First-principles data

Pt3Au2 [P-3m1, #164], biaxially strained by +1% in the (11-20) plane by r2SCAN meta-GGA -> softest optical mode frequency at q = 0 (negative if unstable) 13.86 1/cm
Ge4Si3C [Pm, #6], biaxially strained by -1.2% in the (100) plane by HSE06 hybrid DFT -> volume 18.3 Å³ per atom
Ti3Ge [Pm-3n, #223] by r2SCAN meta-GGA -> formation energy per atom -0.44 eV/atom
Hf4AlB2Te [P-6m2, #187] by TM -> volume 17.8 Å³ per atom
La2Ge2S [R-3m, #166] by r2SCAN+SOC -> near-Fermi-level density of states (DOS, window half-width ≈ 0.2 eV) 0.333 states/eV per atom
SnHgS2 [R-3m, #166] by N12 (remark: without LO-TO splitting) -> highest phonon wavenumber at q = 0 (without LO–TO splitting) 350 1/cm
Zr2In2N [R-3m, #166] by r2SCAN meta-GGA -> formation energy per atom -0.97 eV/atom
SrGdZn2Ga2 [P-3m1, #164] by DFT (PBEsol) -> elastic constant C13 29.45 GPa, elastic constant C33 73.08 GPa, elastic constant C44 30.29 GPa, max. atomic spin moment ms 6.946 μ_B, Poisson's ratio (Hill) 0.210, speed of sound (longitudinal, polycrystalline) 4.084 km/s
AgLaTiO4 [P4/nmm, #129] by HSE06 hybrid DFT -> volumetric mass density 6.151 g/cc, average nearest-neighbour interatomic distance 2.082 angstrom, lattice constant a 3.837 angstrom, cell length c 13.15 angstrom, mean bond length between the Ag site and its 4 nearest neighbours 2.374 angstrom [expt.: a = 3.747, c = 13.275 Å (diffraction)]
BeCd3S2Te2 [Fmm2, #42] by PET-OMAD-S (machine-learned potential) -> isotropic shear modulus μ (Hill approximation) 19.53 GPa, Hill-averaged Young's modulus 52.18 GPa, Poisson's ratio (Hill) 0.336, speed of sound (longitudinal, polycrystalline) 3.844 km/s, aggregate shear-wave velocity VS 1.912 km/s, Debye temperature ΘD from the average sound velocity 216.0 K
WMoCo2 [Cmmm, #65], same cell size and shape as TaMoCo2 by HSE06 hybrid DFT -> near-Fermi-level density of states (DOS, window half-width ≈ 0.2 eV) 0.389 states/eV per atom, spin polarisation near the Fermi level -1.62 %, max. atomic spin moment ms 1.939 μ_B
ZnCd5Se6 [P31m, #157] by LDA (VWN) -> calculated energy gap 0.40 eV